Within r2SCAN, SiGe₅C₄ [Cm] (remark: doubtful: it includes the strain energy of another functional's geometry) is found to have a mixing energy relative to Si₃C₂ and Ge₃C₂ in the Cm structure of 52.93 meV per atom.

Within HSE03, a (112̄0) slab of ZnGaScO₄ [R3m] (6.5 Å film) is found to have a calculated band gap E_g of 4.10 eV.

Within HSE06, the point defect As_Se (site 1 of 4) in a sheet of Sn₂GeS₂Se₄ (12.5% As) (remark: doubtful: the k-mesh, or the interpolation on it, may be too coarse) is found to have a calculated widest DOS gap near the Fermi level E_F of 0.435 eV.

A (111) slab of α′-InAg₃ [Pm3̄m] (9.8 Å film) was studied in LDA (VWN) (remark: doubtful: it includes the strain energy of another functional's geometry), where its surface energy per unit area equals 1.02 J m⁻².

Within PBE, SiGe [Cm] is found to have a calculated widest DOS gap near the Fermi level E_F of 0.508 eV and a calculated E_LUMO − E_HOMO of 0.508 eV. In experiments on Si0.5Ge0.5 (alloy, amorphous), the optical gap is 1.45 eV (film, hydrogenated a-Si,Ge:H, about 50 at.% Ge, glow discharge, Tauc plot).

Within SevenNet-l3i5 (machine-learned potential), InTiF4 [P-43m] is found to have a softest optical mode frequency at q = 0 (negative if unstable) of -29.01 cm^-1.

Within rev-vdW-DF2, the point defect Sb_Mo in 2H-MoSe₂ [P6₃/mmc] (1 in 8) is found to have a substitution energy of 4.60 eV.

Within vdW-DF-cx, the point defect C_N (site 3 of 3) in Nb₂Ti₃N₅ [C2/m] (1 in 15) (remark: doubtful: it includes the strain energy of another functional's geometry) is found to have a substitution energy of 1.87 eV.

Within r2SCAN, the point defect V_B (q = 0) in AlBSb₂ [R3m] (28-atom cell) (remark: doubtful) is found to have a N(E) within ~0.4 eV of E_F of 0.162 states/eV per atom.

Within LDA, a two-dimensional crystal of BiSbTe₃ [C2/m] (2 layers) is found to have a VBM depth below vacuum of 5.09 eV.

A (112̄0) slab of Mo₃TiC₂N₂ [P3̄m1] (5.7 Å film) was studied in r2SCAN, where its N(E) within ~0.2 eV of E_F equals 0.549 states/eV per atom.

The point defect Pb_Ga in AlGaO₃ [R3c] (1 in 8) was studied in rSCAN, where its net spin magnetization integrated over the cell equals 1 μ_B and its maximum spin magnetic moment on a single atom equals 0.232 μ_B.

Within r2SCAN, a vanadium-for-Ti substitution in C54 TiSi₂ [Fddd] (12.5% V) is found to have a N(E) within ~0.4 eV of E_F of 0.307 states/eV per atom.

Sr₅BaKRb [Amm2] was studied in PET-OMat-S (machine-learned potential), where its mean atomic volume equals 61.0 Å3/atom.

Within optB86b-vdW, a (112̄0) slab of GaIn₂As₃ (about 11 Å thick ({110} on the underlying cubic axes), with Sb for the outermost As) is found to have an E_vac − E_CBM of 4.29 eV.

Within r2SCAN, the (0001) surface of C40 VSi2 [P6422] (8.5 Å film) is found to have a calculated band gap E_g of 0.00 eV. In experiments on bulk VSi2 (P6222), the band gap is 0 eV (a metal, no gap).

A (101) slab of Mo₅Ti [P4/mmm] (9.0 Å film) was studied in PBE, where its N(E) within ~0.2 eV of E_F equals 0.942 states/eV per atom.

Within r2SCAN, Ta substituting for Nb in NbWAl10 [P312] (1 in 4) (remark: doubtful: it includes the strain energy of another functional's geometry) is found to have a substitution energy of 0.30 eV.

Within PBEsol, Mg₂Cs₂Br₂ClI₃ [Pm] is found to have an average bond length from Br to its 2 closest atoms of 2.645 Å and an average bond length from Cl to its 2 closest atoms of 2.468 Å.

A two-dimensional crystal of InTe [R3m] (2 layers) was studied in LDA, where its calculated band gap E_g equals 0.83 eV. When InTe (P63/mmc) is measured, the band gap is 2.1 eV (film, 1 layer, scanning tunnelling spectroscopy).

O substituting for N (site 3 of 3) in HfNb5N6 [P-6m2] (16.7% O) was studied in PBE, where its N(E) within ~0.4 eV of E_F equals 0.291 states/eV per atom.

NbMoN2 [P-6m2] was studied in r2SCAN+rVV10, where its N(E) within ~0.4 eV of E_F equals 0.558 states/eV per atom.

Within r2SCAN, the point defect V_Ti (q = 0) in TiCdCu₂S₄ [I4̄2m] (32-atom cell, from the pure elements) (remark: doubtful: it includes the strain energy of another functional's geometry) is found to have a defect formation enthalpy ΔH_f of 6.69 eV.

A two-dimensional crystal of WNbSe₄ [C2/m] (1 layer) was studied in PBE+D3(BJ), where its cleavage energy equals 0.61 J m⁻².

Within PBE, a (112̄0) slab of CuLiS [P6₃/mmc] (3.9 Å film) is found to have a VBM depth below vacuum of 4.16 eV.

The point defect N_C (next to 3 Nb and 2 Ta) in NbTaC₂ [P6̄] (5.56% N) was studied in PBE (remark: doubtful: the cells may differ in a second way, such as a distortion that only some of them made, so their differences needn't come from the stated change), where its N(E) within ~0.4 eV of E_F equals 0.478 states/eV per atom.

Within r2SCAN, the point defect Al_Cu (q = 0) (next to 7 Al and 5 Cu) in Al₄Cu₃ [C2/m] (35-atom cell) is found to have a N(E) within ~0.4 eV of E_F of 0.325 states/eV per atom.

A (001) slab of YbTe (about 12 Å thick) was studied in HSEsol, where its VBM depth below vacuum equals 4.32 eV.

Within PBE+D3(BJ), the point defect V_S (q = 0) (site 1 of 5) in Sn₃TiS₅Se₃ [P3m1] (36-atom cell) is found to have an avg. 1NN radial relaxation around the defect (+ outward, − inward) of 0.045 Å and a maximum host-atom displacement of 0.689 Å.

Within PBEsol, the point defect V_Pd (q = 0) (next to 4 S) in PdSeS [P2₁/c] (24-atom cell, from the pure elements) is found to have a defect formation enthalpy ΔH_f of 1.43 eV.

Within RPBE, a (010) slab of Nb₂AsP [Imm2] (8.5 Å film) is found to have a N(E) within ~0.2 eV of E_F of 0.702 states/eV per atom.

Within MS2, the (111) surface of fluorite-type PtSn2 [Fm-3m] (15.1 Å film) is found to have a N(E) within ~0.2 eV of E_F of 0.464 states/eV per atom.